Simulation summary

Within EAM (force field), Ni₇Co₂Fe₃ (Pmmm) is found to have a compression modulus of 160 GPa. HfCrC2 (P4/mmm) was studied in r2SCAN meta-GGA (remark: not the ground state), where its atomic volume equals 11 A^3/atom. Within DFT (PBE), Pd (Fm-3m) (remark: doubtful) is found to have an energy relative to hcp of -36.71 meV atom⁻¹. BiCuO₃ (R-3c) was studied in SevenNet-l3i5 (machine-learned potential), where its lowest ω_opt(Γ) (< 0 if imaginary) equals -187.1 cm-1. InAgCs₂Cl₆ double perovskite (Fm-3m) was studied in DFT (PBE), where its unit-cell edge length a equals 10.65 Å, its mass density equals 3.860 g/cm3 and its mean nearest-neighbor separation equals 2.824 Å. When it is measured, a = 10.47 Å (cubic double perovskite (elpasolite), 300 K, powder XRD). Within DFT (PBE), Ge₃C (P3m1) (ε_biax = -1.6% in the (0001) plane) is found to have an electronic density of states near the Fermi level (within about 0.2 eV) of 0.221 states/eV per atom, an elastic strain energy of 5.289 meV atom⁻¹ and a mean biaxial stress (tension positive) of -2.815 GPa. AlInCdO₄ (R3m) (uniaxial strain ε = +1% along [11-20]) was studied in DFT (PBEsol), where its atomic volume equals 12 A^3/atom. ordered PbGe₀.₂₅Sn₀.₇₅ (P2) (uniaxial strain ε = -1% along [001]) was studied in PET-OMat-S (machine-learned potential), where its elastic strain energy equals 0.245 meV atom⁻¹ and its σ (uniaxial, tension positive) equals -0.195 GPa. ordered GaTe₀.₃₇₅Se₀.₃₇₅S₀.₂₅ (Pm) was studied in PBE+D3(BJ), where its atomic volume equals 26 A^3/atom. MnP-type PtGe was studied in DFT (PBEsol) (remark: doubtful: it includes the strain energy of another functional's geometry), where its heat of formation equals -0.5 eV per atom. Measurements on it find a formation enthalpy of -91 kJ/mol (by direct synthesis calorimetry). Within PET-MAD-S 1.6 (machine-learned potential), Zn₂CaP₂ (P-3m1) (same cell size and shape as CaZn₂As₂) (remark: without LO-TO splitting) is found to have a highest optical phonon frequency at Γ of 269 cm-1. Within DFT (PBE), CdTe (P6₃/mmc) (remark: doubtful) is found to have an electronic density of states near the Fermi level (within about 0.2 eV) of 0.208 states/eV per atom. Within PET-MAD-S 1.6+D3(BJ) (machine-learned potential), ZnSe (P4/nmm) (ε_biax = +1.5% in the (001) plane) is found to have a lowest ω_opt(Γ) (< 0 if imaginary) of 81.79 cm-1. Al₂Fe₃Mo₃C₂ (P-4m2) (under an applied pressure of 2 GPa) was studied in DFT (PBE), where its net spin moment equals 0.5 μB per atom. Within MS2, VNb₂TaO₁₀ (Pm) (remark: doubtful: it includes the strain energy of another functional's geometry) is found to have a heat of formation of -2.5 eV per atom. InAlScYN₄ (Cm) (uniaxial strain ε = +1.2% along [001]) was studied in rSCAN, where its directionally averaged hole effective mass (harmonic mean) equals 0.712 m_e. Within revTPSS, CaCu5-type Cu₅Y (ε_biax = -1.5% in the (0001) plane) (remark: doubtful: the average over energy may be far from the value at the Fermi level itself, and can even change the other way) is found to have an electronic density of states near the Fermi level (within about 0.2 eV) of 0.534 states/eV per atom. Within PET-OMat-S (machine-learned potential), Al4PN2Sb (Pmm2) (remark: without LO-TO splitting) is found to have a highest optical phonon frequency at Γ of 570 cm-1. wurtzite CuH (ε_biax = -1% in the (10-10) plane) was studied in DFT (PBEsol), where its lowest ω_opt(Γ) (< 0 if imaginary) equals 94.52 cm-1. WGa₃Al₃O₁₂ (R3) was studied in DFT-LDA, where its directionally averaged hole effective mass (harmonic mean) equals 2.134 m_e. Mg₃As₂ (P-3m1) (same cell size and shape as Mg₃Sb₂) was studied in DFT (PBEsol), where its mean nearest-neighbor separation equals 2.835 Å and its average of the 7 shortest interatomic distances from the As site equals 2.942 Å. Within DFT (PBEsol), V₃HfSi₄ (Pmm2) (ε_biax = +2% in the (100) plane) is found to have an electronic density of states near the Fermi level (within about 0.2 eV) of 0.654 states/eV per atom. bcc Fe (Im-3m) was studied in DFT (PBEsol), where its atomic volume equals 11 A^3/atom. Measurements on Fe (Im-3m) find a volume of 11.78 Å³/atom (298 K, diffraction). Al₂CuNi (P4/mmm) (ε = +3% along [001], all other strain components zero) was studied in PET-OMat-S (machine-learned potential), where its lowest ω_opt(Γ) (< 0 if imaginary) equals 133.3 cm-1.